DFT results

MACE-MPA-0 (machine-learned potential) gives the zirconium ruthenium sulfide Zr6RuS (P-1) a formation energy of -0.44 eV/atom. MACE-MPA-0 (machine-learned potential) gives Hf4IrNi3 (R-3m) an elastic constant C44 of 34.17 GPa, a Poisson's ratio (Hill average) of 0.393, a longitudinal speed of sound in a polycrystal of 3.928 km/s, a transverse speed of sound in a polycrystal of 1.647 km/s and an elastic Debye temperature of 217.3 K. HSE06+D3(BJ) predicts that the hafnium selenide HfSe2 (Pa-3) has a computed smallest direct gap of 0.784 eV and an energy relative to the Pnma structure of 145.5 meV/atom. In experiments on HfSe2 (1T, P-3m1), the smallest direct gap is 2.02 eV (reflectivity). SevenNet-l3i5 (machine-learned potential) predicts that Rb2PbSe2O8 (R-3m) has a lowest optical phonon at the zone centre (negative if imaginary) of -30.80 cm⁻¹. mBJ gives Mg6SSeTe4 (P3m1) (+3.38% shear strain between [0001] and [11-20]) a hole mass (harmonic mean over directions) of 0.725 m_e. DFT (PBEsol) gives the gold vanadium sulfide AuVS2 (R-3m) (at 15 GPa) a density of states within about 0.2 eV of the Fermi level of 0.358 states/eV per atom and a mean Fermi velocity of 4.121 10⁵ m/s. PET-MAD-S 1.6 (machine-learned potential) gives intermetallic ScPd6In2 (P-62m) a shear modulus (Hill average) of 34.29 GPa, a Young's modulus (Hill average) of 93.81 GPa, an elastic constant C11 of 183.6 GPa, an elastic constant C12 of 112.0 GPa, an elastic constant C13 of 88.55 GPa and an elastic constant C33 of 140.0 GPa. N12 gives Sc2Al3P3S3 (Pmm2) (remark: doubtful) a hole mass (harmonic mean over directions) of 1.484 m_e.